[DFT-r2SCAN] Ga4NP3 (space group P-4m2), +2.25% shear, axes [100] and [001] (remark: without LO-TO splitting): maximum zone-center phonon frequency (no LO-TO splitting) = 483 cm^-1
[DFT (LDA)] anatase-type zirconium(IV) oxide (space group I4_1/amd): calculated E_g (direct) = 3.924 eV; vs measured: ZrO2 (monoclinic, P21/c): smallest direct gap = 5.3 eV (electron energy loss spectroscopy)
[DFT-r2SCAN] ordered CdSe0.5Te0.5 (space group P3m1), (0001)-plane biaxial strain: +1.5% (remark: without LO-TO splitting): maximum zone-center phonon frequency (no LO-TO splitting) = 171 cm^-1
[DFT-r2SCAN] GeSiCSn (space group R3m): volume per atom = 18.6 Å^3/atom
[PBE0] ordered In0.5Al0.5P0.5As0.5 (space group Pmm2), +2.4% biaxial strain in (001), no Poisson relaxation: calculated E_g (direct) = 1.969 eV
[HSE06@PBE] CaAl2S4, sheet: electron affinity (EA) = 3.17 eV
[PBE+D3(BJ)] BiVTe4 (space group Pmn2_1): crystal density = 7.464 g/cm3, ⟨d_NN⟩ = 2.751 Å, a = 3.735 Å, cell parameter along the b axis = 7.603 Å, unit-cell edge length c = 12.07 Å, average distance from the V site to its 6 nearest neighbors = 2.704 Å
[SCAN] GeSSe, 2D form (remark: doubtful): electron affinity (EA) = 5.98 eV
[PBE+D3(BJ)] 1T-PtS2 (space group P-3m1), on the lattice of PtSe2: calculated band gap = 0.22 eV; vs measured: unstrained PtS2 (P-3m1): band gap = 0.95 eV
[DFT-r2SCAN] indium monoantimonide (InSb) (space group P4/mmm) (remark: doubtful: it includes the strain energy of another functional's geometry): E_f = 0.15 eV/atom; vs measured: InSb (F-43m): formation enthalpy = -30.5 kJ/mol (298.15 K)
[DFT-PBEsol] ScGaGe (space group P6_3/mmc): N(E) within ~0.2 eV of E_F = 0.547 states/eV per atom
[DFT (LDA)] ordered SnS0.6Se1.4 (space group P3m1): m_h* (harmonic average over directions) = 0.544 m₀